Computed values

Within PBE0@PBE, Ga2AlP2As (No. 156) is found to have a calculated band gap of 2.66 eV. Within r2SCAN0, HgZnSe2 (P3m1) (at 0.5 GPa) is found to have a calculated band gap of 1.20 eV. 8H-silicon carbide (+1% uniaxial deformation along [1-100], cell otherwise fixed) was studied in HSE06@PBE, where its calculated band gap equals 2.64 eV. In the lab, unstrained SiC (8H, P63mc) shows a band gap of 2.86 eV (indirect, exciton gap). Within DFT-PBEsol, BiVSe4 (P21/m) (started as P21) (remark: doubtful) is found to have a calculated band gap of 0.69 eV. Within DFT-PBEsol, Nb7Mo (Pm-3) is found to have a calculated band gap of 0.00 eV. Within DFT-PBE, In2GaAlN4 (No. 82) is found to have a calculated band gap of 1.15 eV. Within DFT-PBE, Cs2FBr (No. 225) is found to have a calculated band gap of 4.97 eV. GaS (P-6m2) (on the lattice of GaSe) was studied in PBEsol+D3(BJ)+SOC, where its calculated band gap equals 0.75 eV. Measurements on unstrained GaS (β) find a band gap of 2.5 eV (indirect). As2S2Te (No. 109) (with the lattice vectors of Ga2S2Te) was studied in DFT-r2SCAN, where its calculated band gap equals 0.00 eV. Ga3As2Sb (I-4m2) (on the lattice of In3As2Sb) was studied in AM05, where its calculated band gap equals 0.00 eV. rutile tin dioxide (at 4 gigapascals) was studied in DFT (LDA), where its calculated band gap equals 1.34 eV. In experiments on SnO2 (P42/mnm) at ambient pressure, the band gap is 3.6 eV (300 K, optical). Within optB88-vdW, WSnSe4 (P3m1) (on the lattice of WSnS4) is found to have a calculated band gap of 0.00 eV. cesium silver indium chloride double perovskite (-2% axial strain in the [111] direction) was studied in DFT (LDA), where its calculated band gap equals 0.64 eV. tetragonal thallium indium ditelluride (No. 140) was studied in HSE06@PBE, where its calculated band gap equals 1.03 eV. Measurements on it find a band gap of 0.86 eV (indirect). W3MoSi8 (C2/m) (-1.5% uniaxial strain along [100]) was studied in DFT-PBEsol, where its calculated band gap equals 0.00 eV. Within DFT-PBEsol, a sheet of boron arsenide is found to have a calculated band gap of 0.74 eV. Within r2SCAN0, Sn3CdO4 (No. 8) is found to have a calculated band gap of 2.23 eV. BaSrZr2O6 (No. 38) (+0.75% axial strain in the [010] direction) was studied in DFT (LDA), where its calculated band gap equals 3.11 eV. Within DFT-PBEsol, RuCoPdNi (No. 47) (+3% biaxial strain in (001), no Poisson relaxation) is found to have a calculated band gap of 0.00 eV. MgCd3Zn3O7 (No. 8) (-0.8% axial strain in the [001] direction) was studied in mBJ, where its calculated band gap equals 2.03 eV. Within DFT-HSE06, Rb2AuInI6 (No. 225) is found to have a calculated band gap of 0.00 eV. Within mBJ, KCrAs2S7 (C2) is found to have a calculated band gap of 1.64 eV. Within DFT-PBEsol, ScNaF4 (No. 166) (+2.4% uniaxial deformation along [0001], cell otherwise fixed) is found to have a calculated band gap of 6.23 eV. Li6Hf2S7 (No. 15) was studied in DFT-PBE, where its calculated band gap equals 1.90 eV.